Calculated properties

CoPdNi2Ge4 (space group No. 6) / MACE-MPA-0 (machine-learned potential) / heat of formation: -0.32 eV/atom
MnMoN2 (space group No. 194) / revPBE (remark: doubtful) / spin polarisation near the Fermi level: -11.83 %
ZrSn3S8 (space group No. 166) / r2SCAN meta-GGA / B_0: 43 GPa
zinc-blende CdTe (space group F-43m), on the lattice of HgTe / PBE+D3 / calculated min. direct gap: 0.679 eV; vs observed: unstrained CdTe (F-43m): band gap 1.45 eV (298 K)
AgS (space group No. 216) / PET-MAD-S 1.6 (machine-learned potential) / V/N: 22.5 Å3/atom
NbW2MoSe8 (space group Pmm2), -3.6% uniaxial strain along [001] / PBE+D3(BJ) / energy relative to the unstrained structure: 15.44 meV atom⁻¹ / axial stress under uniaxial loading (tensile positive): -6.918 GPa
rock-salt calcium monosulfide / GGA-PBEsol (remark: without LO-TO splitting) / top zone-centre optical mode: 230 1/cm; vs observed: highest zone-centre phonon 229 cm⁻¹ (single crystal, infrared reflection)
Bi2O2S (space group I4/mmm) / HSE06 hybrid DFT / calculated min. direct gap: 2.325 eV
MgZnAl4O8 (space group No. 216) / r2SCAN meta-GGA (remark: doubtful: it includes the strain energy of another functional's geometry) / heat of formation: -3.14 eV/atom
Fe13Sn3 (space group No. 221) / MACE-MPA-0 (machine-learned potential) / V/N: 13.3 Å3/atom
TiSn3Se8 (space group No. 164) / MACE-MPA-0+D3(BJ) (machine-learned potential) / V/N: 24.8 Å3/atom
zirconium titanate (space group No. 30) / GGA-PBE / V/N: 11.7 Å3/atom
GaAlSb2 (space group No. 156) / PET-MAD-S 1.6 (machine-learned potential) (remark: without LO-TO splitting) / top zone-centre optical mode: 320 1/cm
Zn2GeSiN4 (space group P21) / PBE+D3 / calculated min. direct gap: 2.757 eV
AlSbSeTe2 (space group No. 160) / rev-vdW-DF2 / V/N: 27.9 Å3/atom
Ba2Sb (space group No. 139) / PET-OMAD-S (machine-learned potential) / modulus of rigidity (Hill average): 14.50 GPa / modulus of elasticity (Hill average): 36.34 GPa / stiffness matrix element C11: 40.33 GPa / stiffness matrix element C12: 11.10 GPa / stiffness matrix element C13: 15.81 GPa / stiffness matrix element C33: 60.23 GPa